Within hybrid DFT (HSE06), tetragonal Ba3 La1 O4 (100) (I4/mmm) (8.0 Å thick film) is found to have a vacuum work function of 2.5 eV.
Within revTPSS, a neutral Yb vacancy in YbPt2 (Fd-3m) (24-atom cell) is found to have a density of states within about 0.4 eV of the Fermi energy of 0.538 states/eV per atom.
Neutral hafnium on the germanium site (6-fold site) in monoclinic Ge3 Hf1 N8 Si2 (C2/m) (28 atoms per supercell) was studied in M06-SX, where its calculated widest band gap in the vicinity of the Fermi level equals 2.365 eV and its calculated electronic gap between occupied and empty levels equals 2.365 eV.
orthorhombic Se1 Te3 Zn4 (Pmm2) was studied in hybrid DFT (HSE06), where its calculated widest band gap in the vicinity of the Fermi level equals 1.995 eV and its calculated electronic gap between occupied and empty levels equals 1.995 eV.
Within hybrid DFT (HSE06), tetragonal Nb7 Ru1 (100) (I4/mmm) (11.4 Å thick film) (remark: doubtful: it includes the strain energy of another functional's geometry) is found to have a surface energy γ of 2.5 J/m^2.
Within PET-OMAD-S (machine-learned potential), Mg5CdHg2Se8 (Cm) is found to have a formation enthalpy of -0.9 eV/atom.
Within MACE-MPA-0 (machine-learned potential), tetragonal Ac4 Ag4 O4 S3 Se1 (I4mm) is found to have a formation enthalpy of -2.1 eV/atom.
tetragonal Mg2 P4 Si1 Sn1 (100) (I-4) (8.7 Å thick film) was studied in hybrid DFT (HSE06), where its surface energy γ equals 1.0 J/m^2.
Ca substituting for Cu in L10 AuCu (P4/mmm) (1 in 16) was studied in vdW-DF3-opt1, where its density of states within about 0.4 eV of the Fermi energy equals 0.314 states/eV per atom.
Within DFT (r2SCAN), tetragonal Al1 N1 Ni1 Sc1 (100) (P4/nmm) (6.6 Å thick film) is found to have a mean distance to the closest neighbouring atom of 2.064 angstrom, a slab thickness between the outermost nuclei of 5.685 angstrom and a shortest interatomic distance of 1.880 angstrom.
Within hybrid DFT (HSE06), orthorhombic Ge3 Ni1 Y1 (100) (Cmmm) (6.1 Å thick film) is found to have a calculated Eg of 0.0 eV. When bulk Ge3 Ni1 Y1 (Cmmm) is measured, the band gap is 0 eV (a metal, no gap).
A silver dopant on a magnesium site in tetragonal Bi2 Cd1 Li2 Mg1 (P-4m2) (1-in-4 replacement) was studied in MACE-MPA-0 (machine-learned potential), where its ΔE_sub equals 0.6 eV.